Computed values

MS2 run on monoclinic AgCuCdSnSe2S2 (No. 5), 1/1 SL (remark: doubtful: it includes the strain energy of another functional's geometry) finished: formation energy = -0.32 eV per atom
RPA@r2SCAN run on delafossite CuCoO2 (No. 166) finished: formation energy = -1.04 eV per atom
OFR2 run on cubic UNi4Sn (No. 216) finished: formation energy = -0.20 eV per atom
WC run on SrRhNiSb2 (P4/nmm) (remark: doubtful: it includes the strain energy of another functional's geometry) finished: formation energy = -0.65 eV per atom
PBEsol+D3 run on rhombohedral Sr2SbBr (No. 166) finished: formation energy = -1.69 eV per atom
hybrid DFT (HSE06) run on Zn2Cd2S2SeTe (C2), 1 + 1 superlattice finished: formation energy = -0.74 eV per atom
DFT (r2SCAN) run on trigonal Hf3Zr3Ge2N (No. 157), 1/1 SL finished: formation energy = -0.55 eV per atom
hybrid DFT (HSE06) run on monoclinic MgZnC3 (No. 13), 2/2 SL finished: formation energy = 0.38 eV per atom
DFT (r2SCAN) run on monoclinic Ir3SiGe (No. 10), 1/1 SL finished: formation energy = -0.43 eV per atom
DFT (r2SCAN) run on tetragonal W2Rh4CuNi (No. 123), 1/1 SL finished: formation energy = -0.17 eV per atom
DFT (PBEsol) run on trigonal Na2TiAlTe4 (No. 164), 2/2 SL finished: formation energy = -0.70 eV per atom
AM05 run on orthorhombic IrGe (No. 62) (remark: doubtful: it includes the strain energy of another functional's geometry) finished: formation energy = -0.33 eV per atom; vs observed: formation enthalpy = -66.2 kJ/mol, or -0.343 eV per atom (by direct synthesis calorimetry)
PET-OMat-S (machine-learned potential) run on trigonal HfZr3Ti3In (No. 156), 2/2 SL finished: formation energy = -0.01 eV per atom
hybrid DFT (HSE06) run on orthorhombic IrRhGe2 (No. 26), 1/1 SL (remark: doubtful: it relaxed to a cell whose proportions differ from the given one's by over 8%) finished: formation energy = -0.60 eV per atom
DFT (r2SCAN) run on tetragonal Co2HfGe2 (No. 139) finished: formation energy = -0.36 eV per atom
DFT (PBEsol) run on triclinic ordered ZnSi0.5Ge0.5PSb (No. 1), 2/2 SL finished: formation energy = -0.08 eV per atom